Simulation summary

Formula, Symmetry, System, Functional, Remark, Result, experiment
CuAu-type PtNi, -, "(1 0 1) facet, 4.3 Å slab", GGA-PBE, -, mean distance to the nearest neighbour 2.595 Å; distance between the film's outermost nuclei 2.175 Å; shortest distance between two atoms 2.595 Å, -
V2CN, P4/mmm, "B_C center, 1/8 substitution", GGA-PBE, -, density of states within about 0.4 eV of the Fermi level 0.674 states/eV per atom, -
Ca2SrPBi, -, "slab cut parallel to the (110) plane, around 9 Å in thickness, indices relative to the ordered structure's axes", GGA-PBE, -, electron affinity 3.4 eV, -
Au, -, "(0 0 1) facet, 8.2 Å slab", RPBE, -, work function 4.9 eV, "work function 5.47 eV (fcc, single crystal, (001) face)"
InTaScC, P-6m2, -, GGA-PBEsol, -, density of states within about 0.4 eV of the Fermi level 0.364 states/eV per atom, -
hexagonal La2O3, P-3m1, -, TPSS, -, volume 16 Å³/atom, La2O3 (Ia-3): volume 18.62 Å³/atom (diffraction)
Nb2CAs MAX phase, -, "neutral V_C center, periodic cell with 32 atoms", r²SCAN, -, density of states within about 0.4 eV of the Fermi level 0.328 states/eV per atom, -
HgSO4, Pmn21, "(1 0 0) facet, 9.8 Å slab", GGA-PBEsol, -, electron affinity 6.1 eV, -
In, I4/mmm, -, GGA-PBEsol, -, density 7.543 g/cm³; mean distance to the nearest neighbour 3.265 Å, density 7.31 g/cm³ (distorted ccp)
Si4GeC3, P-43m, -, GGA-PBEsol, -, volume 13 Å³/atom, -
AgLi3F4, Im-3m, -, GGA-PBEsol, doubtful: the cell and its end members may not have kept one structure, energy of mixing from AgF and LiF in the Pm-3m structure 135.5 meV/atom, -
Fe6RuOsC8, R3, -, vdW-DF-cx, doubtful: the gap is so narrow that the bands may be inverted, electron effective mass 1.27 m_e, -